Calculated properties

| compound | space group | case | theory | result | lab value |
|---|---|---|---|---|---|
| CsLuS2 | R-3m | - | DFT-PBEsol | calculated density 5.779 g/cc; average distance from each atom to its closest neighbor 2.870 Å; a-axis lattice constant 3.951 Å; mean distance d$_{avg}$ of the 6 nearest atoms from the Lu site 2.693 Å | a = 3.98, c = 23.91 Å |
| monoclinic TlRbBi$_2$S$_4$ | C2 | - | DFT-HSE06 | calculated density 5.337 g/cc; average distance from each atom to its closest neighbor 2.726 Å; a-axis lattice constant 9.048 Å; lattice parameter b 9.419 Å; c-axis lattice parameter 7.191 Å; ∠(a, c) of the conventional cell 121.9 deg | - |
| tetragonal Ca$_3$AsBrCl$_2$ | P4/mmm | - | DFT-r2SCAN | calculated density 2.935 g/cc; average distance from each atom to its closest neighbor 2.870 Å; a-axis lattice constant 5.848 Å; c-axis lattice parameter 5.723 Å; mean distance d$_{avg}$ of the 6 nearest atoms from the As site 2.903 Å | - |
| rhombohedral AlNi | R-3m | - | DFT-r2SCAN | calculated density 5.829 g/cc; average distance from each atom to its closest neighbor 2.486 Å; a-axis lattice constant 2.696 Å; c-axis lattice parameter 11.63 Å; mean distance d$_{avg}$ of the 12 nearest atoms from the Al site 2.591 Å | AlNi (B2, Pm-3m): density 5.9 g/cm³ |
| rhombohedral ordered In$_2$S$_{1.5}$Se$_{0.5}$Te | R3m | - | r2SCAN+D3(BJ) | calculated density 5.762 g/cc; average distance from each atom to its closest neighbor 2.707 Å; a-axis lattice constant 3.952 Å; c-axis lattice parameter 56.86 Å; average distance from the In site to the atoms in its nearest-neighbour shell 2.765 Å | - |
| tetragonal KNa$_2$PO$_4$ | I-42m | - | DFT-r2SCAN | calculated density 2.714 g/cc; average distance from each atom to its closest neighbor 1.888 Å; a-axis lattice constant 5.577 Å; c-axis lattice parameter 7.085 Å; mean distance d$_{avg}$ of the 4 nearest atoms from the P site 1.549 Å | - |
| tetragonal PoGa$_2$S$_4$ | I4/m | - | DFT-r2SCAN | calculated density 4.545 g/cc; average distance from each atom to its closest neighbor 2.365 Å; a-axis lattice constant 7.523 Å; c-axis lattice parameter 6.155 Å; mean distance d$_{avg}$ of the 2 nearest atoms from the S site 2.298 Å | - |
| Ti3Mo2Ni | P4/mmm | - | DFT-r2SCAN | calculated density 7.288 g/cc; average distance from each atom to its closest neighbor 2.679 Å; a-axis lattice constant 3.125 Å; c-axis lattice parameter 9.197 Å; mean distance d$_{avg}$ of the 14 nearest atoms from the Ni site 2.843 Å | - |
| rhombohedral ordered PbHgSe$_{1.5}$Te$_{0.5}$ | R3m | - | DFT-r2SCAN | calculated density 6.851 g/cc; average distance from each atom to its closest neighbor 2.793 Å; a-axis lattice constant 4.403 Å; c-axis lattice parameter 51.10 Å; mean distance d$_{avg}$ of the 4 nearest atoms from the Pb site 3.056 Å | - |
| tetragonal Sc$_2$Ru$_4$ZnGa | P4/mmm | - | DFT-r2SCAN | calculated density 8.846 g/cc; average distance from each atom to its closest neighbor 2.670 Å; a-axis lattice constant 4.370 Å; c-axis lattice parameter 6.186 Å; mean distance d$_{avg}$ of the 8 nearest atoms from the Ru site 2.677 Å | - |
| YLiO2 | P63/mmc | - | DFT-r2SCAN | calculated density 3.532 g/cc; average distance from each atom to its closest neighbor 1.902 Å; a-axis lattice constant 3.474 Å; c-axis lattice parameter 11.50 Å; mean distance d$_{avg}$ of the 2 nearest atoms from the Li site 1.773 Å | YLiO2 (phase not stated): density 4.12 g/cm³ |
| naquite (FeSi) | - | (001) biaxial strain, ε = +1% | DFT-r2SCAN | calculated density 6.436 g/cc; average distance from each atom to its closest neighbor 2.264 Å; minimum first-shell distance around Fe 2.264 Å; first-shell Fe bond distance (max.) 2.721 Å; lattice strain perpendicular to the (001) planes -0.624 % | unstrained FeSi (cubic, P213): density 6.09 g/cm³ |
| triclinic NaMgBO$_3$ | P-1 | - | DFT-r2SCAN | calculated density 2.788 g/cc; average distance from each atom to its closest neighbor 1.621 Å; a-axis lattice constant 5.421 Å; lattice parameter b 5.455 Å; c-axis lattice parameter 5.730 Å; mean distance d$_{avg}$ of the 4 nearest atoms from the Na site 2.312 Å | - |
| trigonal Ga$_5$AlN$_6$ | P3m1 | - | DFT-r2SCAN | calculated density 5.671 g/cc; average distance from each atom to its closest neighbor 1.931 Å; a-axis lattice constant 3.165 Å; c-axis lattice parameter 15.51 Å; mean distance d$_{avg}$ of the 4 nearest atoms from the N site 1.939 Å | - |
| BaSrI3Cl | R3m | - | DFT-r2SCAN | calculated density 4.175 g/cc; average distance from each atom to its closest neighbor 3.273 Å; a-axis lattice constant 5.680 Å; c-axis lattice parameter 27.38 Å; mean bond length at the Cl site for 4-fold coordination 3.395 Å; mean bond length at the I site for 4-fold coordination 3.484 Å | - |
| Na2N3I | P4/mbm | - | DFT-HSE06 | calculated density 3.072 g/cc; average distance from each atom to its closest neighbor 2.069 Å; a-axis lattice constant 5.706 Å; c-axis lattice parameter 7.135 Å; mean distance d$_{avg}$ of the 4 nearest atoms from the Na site 2.722 Å | - |